Calculated properties

Y2Mn2O7 (Fd-3m)
functional: HSE03
theoretical energy gap: 2.58 eV

Zn5S4Se (R3m)
functional: PBE+D3
theoretical energy gap: 1.46 eV

CdZnSSe (P3m1)
functional: HSE06@PBE
theoretical energy gap: 2.15 eV
observed: Cd0.5Zn0.5S0.5Se0.5 (wurtzite, P63mc): band gap = 2.45 eV (film, 300 K, optical transmission)

Hg4TeSe3 (P-43m)
functional: RPBE+D3
theoretical energy gap: 0.00 eV

CuAu-I AlGaAs2, +1.5% isotropic strain within the (110) plane
functional: GW (G0W0 from LDA)
theoretical energy gap: 1.05 eV

HfGeTi2O8 (P422)
functional: hybrid DFT (HSE06)
theoretical energy gap: 1.66 eV

SnSi3 (P-4m2)
functional: optB88-vdW
theoretical energy gap: 0.49 eV

NbMo3S8 (Imm2), -0.8% uniaxial strain along [100]
functional: DFT-LDA
theoretical energy gap: 0.00 eV

cubic perovskite KCaCl3
functional: revPBE+D3(BJ)
theoretical energy gap: 5.06 eV

Li2MnV3O8 (R3m), on the lattice of Li2MnNb3O8
functional: DFT (PBEsol)
remark: doubtful: the gap is so narrow that the bands may be crossed or inverted
theoretical energy gap: 0.14 eV

PbBaZr2O6 (P4/mmm), +1% axial strain in the [100] direction
functional: DFT (PBEsol)
theoretical energy gap: 3.25 eV

Pb2ZrTiO6 (Amm2), (001)-plane biaxial strain: -2.25%, cell clamped out of plane
functional: DFT-LDA
theoretical energy gap: 2.15 eV

B1 BaS
functional: GW (G0W0 from PBE)
theoretical energy gap: 3.51 eV
observed: band gap = 4.0 eV

WMo3Se8 (P-6m2), +1% axial strain in the [1-100] direction
functional: HSE06@PBE
theoretical energy gap: 1.16 eV

GeSb2S2Te2 (R3m)
functional: r2SCANh
theoretical energy gap: 0.78 eV

La2CoSnO6 (Fm-3m)
functional: DFT (PBE)
theoretical energy gap: 0.00 eV

ferroelectric LiNbO3 (R3c), +1.2% biaxial strain in the (11-20) plane
functional: DFT (r2SCAN)
theoretical energy gap: 3.85 eV
observed: unstrained LiNbO3 (R3c): band gap = 4.09 eV (UV absorption edge)

Hf3Ti2CrN6 (Pm)
functional: HSEsol
theoretical energy gap: 0.00 eV

perovskite YCrO3, -1% isotropic strain within the (100) plane
functional: DFT (PBE)
remark: not the ground state
theoretical energy gap: 1.12 eV

SnGeO4 (Pnc2)
functional: hybrid DFT (HSE06)
theoretical energy gap: 3.19 eV

RuH3 (R-3c), at 8 GPa
functional: DFT (PBE)
theoretical energy gap: 0.00 eV

MnTe2 (P63/mmc)
functional: hybrid DFT (HSE06)
theoretical energy gap: 0.00 eV

Na2LiClBr2 (P3m1)
functional: DFT (PBEsol)
theoretical energy gap: 4.28 eV

LaTeCl (P63mc)
functional: PBE0@PBE
theoretical energy gap: 4.09 eV

LuBiAl2O6 (R3), +1.2% isotropic strain within the (0001) plane
functional: HSE06@PBE
theoretical energy gap: 4.11 eV

CuAu-ordered AlGaN2, +2% isotropic strain within the (001) plane
functional: DFT (PBEsol)
theoretical energy gap: 2.70 eV

Cd4S3Te (P3m1), -2.4% isotropic strain within the (0001) plane
functional: DFT (PBEsol)
theoretical energy gap: 0.00 eV

Cd2SeTe (R3m), -2% isotropic strain within the (0001) plane
functional: DFT (PBE)
remark: doubtful: the gap is so narrow that the bands may be crossed or inverted
theoretical energy gap: 0.11 eV

Bi4O4Cl3Br (Amm2), +3% isotropic strain within the (001) plane
functional: HSE06@PBE
theoretical energy gap: 3.26 eV

Ge3Si3N8 (P-6), -1.6% isotropic strain within the (0001) plane
functional: DFT (PBEsol)
theoretical energy gap: 3.36 eV

SnGeSSe (Pm), +1% isotropic strain within the (001) plane
functional: HSE06@PBE
theoretical energy gap: 1.23 eV

Mg2GeSe6S, two-dimensional structure
functional: HSE06@PBE
theoretical energy gap: 2.21 eV